DFT results

When Si5Ge3Sn2 (R3m) (-1.2% uniaxial strain along [0001]) is calculated with DFT (LDA), the volume per atom is 23 Å^3/atom. When Pb2TiSnO6 (Pmm2) (+0.75% biaxial strain in the (100) plane) is calculated with DFT-PBE, the volume per atom is 14 Å^3/atom. When Co2NiIn (No. 139) (+2.4% biaxial strain in the (001) plane) is calculated with DFT-PBE, the volume per atom is 13 Å^3/atom. We ran GFN1-xTB (tight binding) on WMoS2Se2 (P3m1) (-1.5% biaxial strain in the (0001) plane) and found that its volume per atom is 18 Å^3/atom. We ran DFT-PBEsol on Ba3Zr2TiO9 (P4/mmm) (+0.5% uniaxial strain along [110]) and found that its volume per atom is 14 Å^3/atom. When Mg2B (P42/mnm) is calculated with DFT-PBE, the volume per atom is 18 Å^3/atom. We ran PBE+U on HfTiO2S2 (No. 65) (at 12 GPa) and found that its volume per atom is 15 Å^3/atom. We ran SevenNet-0 (machine-learned potential) on InHF2 (P4/mmm) and found that its volume per atom is 18 Å^3/atom. We ran DFT-PBE on AlGaAsP (No. 25) (+2.4% biaxial strain in the (010) plane) and found that its volume per atom is 23 Å^3/atom. When GaAlSeS (P3m1) (+1.2% biaxial strain in the (0001) plane) is calculated with PBE+D3(BJ), the volume per atom is 23 Å^3/atom. We ran rigid-ion Morse (force field) on Mg3ZnO4 (Pmmm) (-2% uniaxial strain along [100]) and found that its volume per atom is 9 Å^3/atom. We ran DFT-PBE on LiSbTe2 (No. 166) (-3% biaxial strain in the (0001) plane) and found that its volume per atom is 28 Å^3/atom. When Si3Sb4 (No. 227) is calculated with MACE-MPA-0 (machine-learned potential), the volume per atom is 27 Å^3/atom. We ran DFT-PBEsol on beta-germanium(II) telluride and found that its volume per atom is 26 Å^3/atom. Experimentally, GeTe (Fm-3m) has a volume of 27.16 Å³/atom (diffraction). We ran MACE-MPA-0 (machine-learned potential) on HfSn3O6 (No. 123) (at 4 GPa) and found that its volume per atom is 14 Å^3/atom. We ran DFT-PBE on Pb2HfSnO6 (No. 123) and found that its volume per atom is 14 Å^3/atom. We ran PBE+D3(BJ) on GePbCSn (No. 115) and found that its volume per atom is 24 Å^3/atom. When Cu3In (No. 221) is calculated with MACE-MPA-0 (machine-learned potential), the volume per atom is 14 Å^3/atom. When In6PtGe2O9 (Fm-3m) (+1% biaxial strain in the (001) plane) is calculated with DFT-PBE, the volume per atom is 15 Å^3/atom. Experimentally, unstrained In6PtGe2O9 (Fm-3m) has a volume of 14.14 Å³/atom (293 K, diffraction). When BC2N (Pmm2) (+1.5% uniaxial strain along [010]) is calculated with DFT-PBE, the volume per atom is 6 Å^3/atom. We ran DFT-PBE on HfZr2TiSi4 (No. 6) (-1% biaxial strain in the (001) plane) and found that its volume per atom is 17 Å^3/atom. We ran DFT-r2SCAN on BST 50/50 (BaSrTi2O6) (No. 123) (-0.5% biaxial strain in the (110) plane) and found that its volume per atom is 12 Å^3/atom. When 2H-zinc monosulfide (+2% biaxial strain in the (10-10) plane) is calculated with Stillinger-Weber (force field), the volume per atom is 20 Å^3/atom. As measured, unstrained ZnS (P63mc) has a volume of 19.81 Å³/atom (diffraction). We ran PET-MAD-S 1.6 (machine-learned potential) on ZrWMo4N6 (No. 156) (-1.2% uniaxial strain along [1-100]) and found that its volume per atom is 10 Å^3/atom.